compound	space group	case	functional	remark	result	measured
Pd$_{3}$Sn	Pm$\bar{3}$m	lattice fixed to that of Ti$_{3}$Sn	PBEsol	doubtful: differences from other cells or methods may come from unequal k-meshes, smearings or other settings	Voigt–Reuss–Hill shear modulus 40.77 GPa; modulus of elasticity (Hill average) 107.7 GPa; c$_{11}$ 143.3 GPa; c$_{12}$ 78.15 GPa; c$_{44}$ 47.36 GPa; Hill-averaged Poisson ratio 0.320	-
B2 RuAl	Pm$\bar{3}$m	-	PET-MAD-S 1.6 (machine-learned potential)	-	Voigt–Reuss–Hill shear modulus 107.9 GPa; modulus of elasticity (Hill average) 274.4 GPa; c$_{11}$ 316.9 GPa; c$_{12}$ 141.8 GPa; c$_{44}$ 124.0 GPa; Hill-averaged Poisson ratio 0.272	shear modulus 106 GPa (polycrystal, experimental column of Table 8), Young's modulus 267 GPa (B2), Poisson's ratio 0.28 (polycrystal, experimental column of Table 8)
Ga$_{6}$P$_{2}$AsSb$_{3}$	Pm	-	PBEsol	-	Voigt–Reuss–Hill shear modulus 35.66 GPa; modulus of elasticity (Hill average) 89.78 GPa; Hill-averaged Poisson ratio 0.259; empirical-model Hv 5.385 GPa; speed of sound (longitudinal, polycrystalline) 4.599 km/s; polycrystalline transverse sound velocity 2.624 km/s	-
LaGaO3	Imma	-	PBEsol	-	Voigt–Reuss–Hill shear modulus 71.77 GPa; modulus of elasticity (Hill average) 189.9 GPa; relative energy vs. the R$\bar{3}$c polymorph -0.76 meV per atom; Hill-averaged Poisson ratio 0.323; speed of sound (longitudinal, polycrystalline) 6.139 km/s	-
RuGe	Pm$\bar{3}$m	-	r2SCAN	-	Voigt–Reuss–Hill shear modulus 79.24 GPa; modulus of elasticity (Hill average) 214.2 GPa; c$_{11}$ 446.6 GPa; c$_{12}$ 137.1 GPa; c$_{44}$ 48.87 GPa; Hill-averaged Poisson ratio 0.351	-
Ba$_{2}$FeTaO$_{6}$	P4/mmm	-	PET-OMat-S (machine-learned potential)	-	Voigt–Reuss–Hill shear modulus 91.53 GPa; modulus of elasticity (Hill average) 226.1 GPa; c$_{11}$ 290.5 GPa; c$_{12}$ 91.01 GPa; c$_{13}$ 86.66 GPa; c$_{33}$ 193.9 GPa	-
HgZnSSe	R3m	-	PBEsol	-	Voigt–Reuss–Hill shear modulus 21.12 GPa; modulus of elasticity (Hill average) 56.94 GPa; c$_{11}$ 94.12 GPa; c$_{12}$ 46.91 GPa; c$_{13}$ 43.00 GPa	-
Mg$_{3}$Zn$_{2}$CdO$_{6}$	P31m	-	PBEsol	-	Voigt–Reuss–Hill shear modulus 37.27 GPa; modulus of elasticity (Hill average) 101.8 GPa; c$_{11}$ 180.6 GPa; c$_{12}$ 107.1 GPa; c$_{13}$ 98.25 GPa	-
HfSiC$_{2}$	R3m	-	PET-MAD-S 1.6 (machine-learned potential)	doubtful: the cell is unstable against strain in DFT	Voigt–Reuss–Hill shear modulus 61.85 GPa; modulus of elasticity (Hill average) 164.2 GPa; c$_{11}$ 280.3 GPa; c$_{12}$ 85.52 GPa; c$_{13}$ 91.11 GPa; c$_{33}$ 340.9 GPa	-
HfTaC2	P2/m	-	MACE-MPA-0 (machine-learned potential)	-	Voigt–Reuss–Hill shear modulus 231.3 GPa; modulus of elasticity (Hill average) 564.0 GPa; Hill-averaged Poisson ratio 0.219; speed of sound (longitudinal, polycrystalline) 6.891 km/s; polycrystalline transverse sound velocity 4.133 km/s; Debye temperature from elastic wave velocities 598.7 K	HfTaC2 (alloy, Fm-3m): Young's modulus 559.3 GPa
lithium niobate-type MgTiO$_{3}$	-	-	MACE-MPA-0 (machine-learned potential)	-	Voigt–Reuss–Hill shear modulus 75.70 GPa; modulus of elasticity (Hill average) 195.3 GPa; c$_{11}$ 296.7 GPa; c$_{12}$ 116.6 GPa; c$_{13}$ 83.87 GPa; c$_{33}$ 245.8 GPa	-
GaAlNP	Pmc2$_{1}$	-	PET-OMat-S (machine-learned potential)	-	Voigt–Reuss–Hill shear modulus 68.91 GPa; modulus of elasticity (Hill average) 172.1 GPa; Hill-averaged Poisson ratio 0.249; empirical-model Hv 10.40 GPa; speed of sound (longitudinal, polycrystalline) 7.344 km/s; polycrystalline transverse sound velocity 4.247 km/s	-
Hf$_{2}$ZrCN$_{2}$	C2/m	C2/m ordering	PET-OMat-S (machine-learned potential)	-	Voigt–Reuss–Hill shear modulus 150.6 GPa; modulus of elasticity (Hill average) 373.1 GPa; highest phonon frequency at q = 0 for the cell used in the calculation 619.8 cm^-1; energy relative to the ordered Imm2 structure -1.112 meV per atom	-
Zr2TiNiSi4	Pm	-	PET-OMat-S (machine-learned potential)	-	Voigt–Reuss–Hill shear modulus 55.26 GPa; modulus of elasticity (Hill average) 146.3 GPa	-
Al4Sb3As	P-43m	-	PET-MAD-S 1.6 (machine-learned potential)	-	Voigt–Reuss–Hill shear modulus 29.99 GPa; modulus of elasticity (Hill average) 76.01 GPa; c$_{11}$ 81.01 GPa; c$_{12}$ 41.14 GPa; c$_{44}$ 39.43 GPa	-
Ga$_{2}$AlP$_{2}$N	P3m1	-	PBE	doubtful	Voigt–Reuss–Hill shear modulus 46.03 GPa; modulus of elasticity (Hill average) 119.0 GPa; c$_{11}$ 150.8 GPa; c$_{12}$ 78.17 GPa; c$_{13}$ 46.77 GPa; c$_{33}$ 217.3 GPa	-